At the r2SCAN level, marcasite iron disulfide (biaxial ε∥ = -0.75%, (001) plane) (remark: without LO-TO splitting) shows a highest phonon wavenumber at q = 0 (without LO–TO splitting) of 467 cm^-1. Experimentally, unstrained FeS2 (Pnnm) has a highest zone-centre phonon of 455 cm⁻¹ (Raman scattering).

According to rVV10, AsSeBr in P21/m (remark: without LO-TO splitting) has a highest phonon wavenumber at q = 0 (without LO–TO splitting) of 237 cm^-1.